Calculated properties

LDA gives a zinc atom occupying a nickel lattice site (site 1 of 3) in Co₂PdNi₃ (space group P3m1, No. 156) (16.7% Zn doping, -3% biaxial strain in the (0001) plane) a DOS near EF (about ±0.4 eV) of 1.167 states/eV per atom, a spin polarization near the Fermi level of -54.43 %, a M_tot per cell of 9.512 Bohr magnetons and a maximum local spin moment of 1.683 Bohr magnetons.
GFN1-xTB (tight binding) gives a neutral Ge vacancy (site 1 of 5) in SiGe (space group Cm) (30-atom cell) a calculated energy separation between the highest filled and lowest empty states of 0.000 eV.
PBEsol predicts that CoCuSn₂ (10-10) (space group P-3m1, No. 164) (13.8 Å thin film) has a mean nearest-neighbor separation of 2.514 Å, a slab thickness d between the centres of the outermost atoms of 12.26 Å and a minimum atomic pair distance r_min of 2.477 Å.
PBEsol gives a tellurium atom occupying a sulfur lattice site in CdZnSSe (space group P3m1, No. 156) (substituted fraction x = 1/9) a substitution energy of 0.5 eV.
SevenNet-l3i5 (machine-learned potential) predicts that TlGaPAs (space group R3m, No. 160) has a ΔEf of -0.1 eV per atom.
PBE gives a neutral vacant tellurium site in ordered ZnS₀.₅Te₀.₅ (space group R3m, No. 160) (28-site supercell, all Δμ = 0 relative to the elemental phases) (remark: doubtful: it includes the strain energy of another functional's geometry) a formation energy E_f of 1.3 eV.
PBE+D3(BJ) predicts that ordered In₀.₅Ga₀.₅Se (space group R3m, No. 160) has a cell volume per atom of 27 Å³/atom.
PBEsol predicts that TlBi (space group F-43m) has a ΔEf of 0.2 eV per atom.
r2SCAN gives a gallium atom occupying a silicon lattice site (next to 4 Co) in Co₃NiSi₈ (space group Pmmm, No. 47) (substituted fraction x = 1/16) a DOS near EF (about ±0.4 eV) of 0.278 states/eV per atom.
PET-OMAD-S (machine-learned potential) gives ordered NbAs₀.₆₂₅P₀.₃₇₅ (space group P1, No. 1) a cell volume per atom of 17 Å³/atom.
PBE gives a sheet of ordered GeTe₀.₇₅Se₀.₂₅ a mixing enthalpy ΔH_mix with respect to GeSe and GeTe in the same 2D structure of 6.180 meV/atom.
PBEsol predicts that NaCl-type SnSe (1 1 0) (10.5 Å thin film) has a surface energy γ of 0.5 J/m^2.
In experiments on WSeS (P3m1), the optical gap is 1.9 eV (film, 1 layer, 0 K, photoluminescence). RPBE predicts that Br substituting for S (site 1 of 2) in WSeS (space group C2/m) (1 in 8) has a calculated widest band gap in the vicinity of the Fermi level of 0.675 eV and a calculated energy separation between the highest filled and lowest empty states of 0.000 eV.
LDA predicts that a sheet of SnPtS₄ (space group P2/m, No. 10) (1 monolayer) has an ionization potential of 6.2 eV.
rev-vdW-DF2 gives W₃Zr₂Si₄ (space group C2/m, No. 12) a DOS near EF (about ±0.4 eV) of 0.542 states/eV per atom.
PBE predicts that a neutral Ru-on-Al antisite in RuAl2 (space group I4/mmm) (27-atom cell, Al-rich) has a formation energy E_f of 3.7 eV.
rev-vdW-DF2 predicts that an iron atom occupying a tungsten lattice site in 2H-WSe₂ (12.5% Fe doping, +4.5% biaxial strain in the (0001) plane) has an a-axis length of 3.428 Å, a c-axis length of 12.75 Å, an average distance from the dopant site to its 6 nearest neighbors of 2.482 Å and a volumetric strain based on volume per atom of -0.964 %.
LDA predicts that Sc₂VN₃ (10-10) (space group P-3m1, No. 164) (10.5 Å thin film) has a WF of 3.2 eV.
LDA gives a sheet of Fe2AsI (remark: doubtful) a WF of 5.3 eV.
PBEsol gives Li₅Mg (10-10) (space group P-62m, No. 189) (9.1 Å thin film) a surface energy γ of 0.5 J/m^2.
PBEsol gives a silver atom occupying a magnesium lattice site in CaMgNi₄ (space group F-43m, No. 216) (substituted fraction x = 1/4) a DOS near EF (about ±0.4 eV) of 0.936 states/eV per atom.
MACE-MPA-0 (machine-learned potential) gives a neutral Na vacancy in Na2PtC2 (space group P-3m1) (30-atom cell, from the pure elements) a formation energy E_f of 1.5 eV.
PET-OMat-S+D3(BJ) (machine-learned potential) predicts that neutral indium on the aluminum site (site 3 of 3) in ordered In₀.₂₅Al₀.₇₅As (space group R3m, No. 160) (32-site supercell, all Δμ = 0 relative to the elemental phases) has a formation energy E_f of 0.5 eV.
PBE+D3(BJ) predicts that ordered AlP₀.₅As₀.₅ (11-20) (space group R3m, No. 160) (5.9 Å thin film) (remark: doubtful: it includes the strain energy of another functional's geometry) has a surface energy γ of 1.1 J/m^2.